Calculated properties

ordered Sn0.5Ge0.5 in P63mc (+1.6% uniaxial strain along [11-20]) was studied in DFT-LDA, where its theoretical band gap equals 0.00 eV.
wurtzite BP in P63mc was studied in PET-MAD-S 1.6 (machine-learned potential), where its V/N equals 11.7 Å³ per atom. Experiment gives BP (F-43m) a volume of 11.77 Å³/atom (diffraction).
Sr2PdO3 in Immm (+2% uniaxial strain along [001]) was studied in PET-OMat-S+D3(BJ) (machine-learned potential), where its V/N equals 15.2 Å³ per atom. Experimentally, unstrained Sr2PdO3 (Immm) has a volume of 15.05 Å³/atom (diffraction).
CsNaVO3 in Cmcm was studied in PBE+U, where its V/N equals 16.4 Å³ per atom.
tetragonal Ruddlesden-Popper Sr3Hf2O7 in I4/mmm (at 4.5 GPa) was studied in r²SCAN, where its lattice parameter a equals 4.058 Å, its lattice parameter c equals 20.69 Å, its ρ equals 7.133 g/cm3, its mean nearest-neighbour distance equals 2.163 Å, its minimum first-shell coordination distance d_min of Hf equals 2.030 Å and its longest Hf bond length in the first coordination shell equals 2.059 Å.
Within r²SCAN, ordered Hf0.5Ti0.5N in P-6m2 (-3% biaxial strain in the (10-10) plane) is found to have a DOS near EF (about ±0.2 eV) of 0.451 states/eV per atom, a spin polarisation of the electronic states near the Fermi level of 26.10 % and a maximum local spin moment of 0.557 Bohr magnetons.
RuCo2NiSi8 in P4/mmm was studied in GGA-PBE, where its V/N equals 13.5 Å³ per atom.
Within GGA-PBEsol, Pb7S4Se3 in R-3m (-2% uniaxial strain along [11-20]) is found to have a V/N of 26.6 Å³ per atom.
Pb2TiTaO6 in P4/mmm was studied in GGA-PBEsol, where its E_form equals -2.31 eV per atom.
AgAlMn2O6 in P4/mmm was studied in GGA-PBE (remark: doubtful), where its DOS near EF (about ±0.2 eV) equals 0.121 states/eV per atom and its spin polarisation of the electronic states near the Fermi level equals 98.18 %.
MgNi2F8 in I422 was studied in PBE+U, where its E_form equals -2.28 eV per atom.
TaNbWC3 in Imm2 was studied in GGA-PBEsol, where its DOS near EF (about ±0.2 eV) equals 0.396 states/eV per atom.